formula & symmetry & case & method & remark & result & measured \\
\hline
BiHfSrKO$_6$ & #129 & - & PBEsol & - & ΔE relative to the F$\bar{4}$3m configuration 31.05 meV/atom & - \\
manganese aluminum boride MAB phase & - & -2.4% uniaxial strain along [100], other dimensions held & PBE & - & mean density of states in a window of roughly ±0.2 eV centred on E$_F$ 0.491 states/eV per atom; spin polarization near the Fermi level 35.68 %; max. atomic spin moment m$_s$ 0.397 Bohr magnetons; elastic strain energy 7.994 meV/atom; uniaxial tensile stress (negative in compression) -11.93 GPa & unstrained Mn2AlB2 (Cmmm): ordered moment = 0.71 μB (for Mn, 1.6 K, neutron powder diffraction) \\
Ti$_2$Ru$_4$IrAl$_3$ intermetallic & #99 & -2.4% biaxial strain in the (001) plane, other dimensions held & RPBE & doubtful: the k-mesh, or the interpolation on it, may be too coarse & mean density of states in a window of roughly ±0.2 eV centred on E$_F$ 0.436 states/eV per atom & - \\
Ga$_2$SbAs & #115 & - & PBEsol & - & cell volume per atom 26 Å³ per atom & - \\
hexagonal close-packed iridium & - & -3% biaxial strain in the (11-20) plane & PBE & - & strain component in the direction normal to (11$\bar{2}$0) 2.827 % & - \\
CeNi2SiGe & I4mm & +2.25% shear strain between [001] and [110] & PBE & - & avg. NN distance r$_{NN}$ 2.480 Å; d$_{min}$(Ni–first shell) 2.313 Å; largest Ni–ligand distance in the first coordination shell 2.400 Å & - \\
Si$_8$C$_7$Ge & #6 & - & PET-OMAD-S (machine-learned potential) & - & cell volume per atom 11 Å³ per atom & - \\
strontium ruthenium sulfide (SrRuS$_3$) & #221 & - & LDA & - & computed VBM–CBM gap 0.0 eV & - \\
Mn$_4$SeTe$_3$ & #99 & - & LDA & - & max. atomic spin moment m$_s$ 3.924 Bohr magnetons & - \\
BiSbTe$_3$ & - & 2D sheet, -1% biaxial strain in its plane & PBE0@PBE & doubtful: the step to a band edge, which was taken from another method's bands, may not hold here & computed VBM–CBM gap 1.8 eV & - \\
CaIn$_2$ intermetallic & #194 & +1.2% biaxial strain in the (0001) plane & PBEsol & - & mean density of states in a window of roughly ±0.2 eV centred on E$_F$ 0.180 states/eV per atom; elastic strain energy 2.145 meV/atom; ⟨σ$_∥$⟩ (tension positive) 1.362 GPa & - \\
hafnium molybdenum nitride (HfMoN) & #119 & - & r2SCAN & - & heat of formation -0.9 eV/atom & - \\